Calculated properties

Compound, Space group, Case, Theory, Remark, m_h* (harmonic average over directions) [m0], measured
ordered Al₀.₅Ga₀.₅P, "P4̄m2, No. 115", (1+1) SL, PBE+D3, -, 0.282, -
cubic perovskite CsPbBr₃, -, -, r²SCAN, -, 0.178, "CsPbBr3 (Pnma): hole mass = 0.24 m_e (single crystal, angle-resolved photoelectron spectroscopy)"
calcite-type AlBO₃, "R3̄c, No. 167", -, GGA-PBEsol, -, 1.259, -
ordered ScGa₀.₅Al₀.₅O₃, "R3, No. 146", -, vdW-DF-cx, doubtful, 1.297, -
Cd2Hg2Zn2Se3S3, Pc, 2 + 2 superlattice, GGA-PBEsol, doubtful: the gap is so narrow that the bands may be inverted, 0.087, -
ordered Zn₀.₅Cd₀.₅Se₀.₅Te₀.₅, "P4̄m2, No. 115", (2+2) SL, GGA-PBEsol, -, 0.152, -
In₃GaAl₂As₆, "P4̄m2, No. 115", -, GGA-PBEsol, -, 0.070, -
A-type Y2O3, P-3m1, -, r²SCAN, -, 0.928, -
CdHgZn2S2Se2, P3m1, 3 + 3 superlattice, SCAN, -, 0.342, -
ordered Cd₀.₅Zn₀.₅Se₀.₅S₀.₅, "Pmm2, No. 25", (1+1) SL, r²SCAN, -, 0.314, -
ZrSnS3Te, P2, 2 + 2 superlattice, GLLB-SC, doubtful, 3.290, -
PbHfO3, P4mm, -, GGA-PBEsol, -, 0.549, -